Simulation summary

Ag₃Mg₃Pd₂ in P6̄2m, Cd substituting for Mg, 1-in-9 replacement by AM05 -> density of states within about 0.4 eV of the Fermi level 0.327 states/eV per atom
GeMn₃ in Pm3̄m by HSE06 -> computed band gap 0.00 eV; vs lab value: GeMn3 (phase not stated): band gap = 0 eV (a metal, no gap)
Bi2OS2 in P4/nmm, Sb substituting for Bi (4-fold site), 12.5% Sb by HSE06+D3 (remark: doubtful: differences from other cells or methods may come from unequal k-meshes, smearings or other settings) -> computed widest gap near the Fermi level 1.344 eV, computed gap between filled and empty levels 1.344 eV; vs lab value: Bi2OS2 (P4/nmm): optical gap = 0.99 eV (from a Tauc plot that assumes a direct transition, at an unstated temperature, by diffuse reflectance, on a powder)
GaHfPd in P6̄2c, In substituting for Pd (10-fold site), 1-in-12 replacement by r²SCAN -> lattice constant a 7.150 Å, lattice constant c 7.016 Å, mean distance from the doped site to its 10 nearest neighbours 2.893 Å, change in volume per atom 1.287 %
Ag₂CuSb₃Sn₃ in R3 by HSE06 -> density of states within about 0.4 eV of the Fermi level 0.382 states/eV per atom
Ca₃GeIn₃Pd₂ in P6̄2m, (101̄0)-oriented surface, 6.6 Å thick film by r²SCAN -> mean distance to the nearest neighbour 2.833 Å, distance between the film's outermost nuclei 5.128 Å, shortest distance between two atoms 2.708 Å
barium iridium trioxide (BaIrO₃) in C2/c by r²SCAN -> formation energy -1.78 eV/atom
KNaGe2As2, (11-20) film, about 8 Å thick, with Li for the outermost Na by r²SCAN (remark: doubtful: the cells may differ in a second way, such as a distortion that only some of them made, so their differences needn't come from the stated change) -> ionization energy 3.13 eV
Al₄NiRh₂ in R3̄m by HSE06 (remark: doubtful: it includes the strain energy of another functional's geometry) -> formation energy -0.98 eV/atom
AlCNbZr in P6₃mc, Ta substituting for Nb, 1-in-8 replacement by rev-vdW-DF2 (remark: doubtful: it includes the strain energy of another functional's geometry) -> substitution energy -0.13 eV
In₂MgRh in Cmcm, (001)-oriented surface, 12.6 Å thick film by r²SCAN -> mean distance to the nearest neighbour 2.716 Å, distance between the film's outermost nuclei 11.51 Å, shortest distance between two atoms 2.632 Å
CaLa₂Te₃ in P3̄m1, (101̄0)-oriented surface, 11.7 Å thick film by PBEsol -> work function 3.24 eV
AgGd₂Zn in P4/mmm, (110)-oriented surface, 5.1 Å thick film by PBEsol -> net magnetic moment 3.68 μB/atom
Ti8Al7Ge in Fmmm, middle pair by HSE06 -> density of states within about 0.4 eV of the Fermi level 0.534 states/eV per atom
trimagnesium dinitride (Mg₃N₂) in Ia3̄, Be substituting for Mg, 1-in-24 replacement by r²SCAN -> substitution energy 0.60 eV
Hg₂Te₃Zn in P3m1, (112̄0)-oriented surface, 4.5 Å thick film by HSE12s (remark: doubtful: it includes the strain energy of another functional's geometry) -> surface energy 0.13 J/m2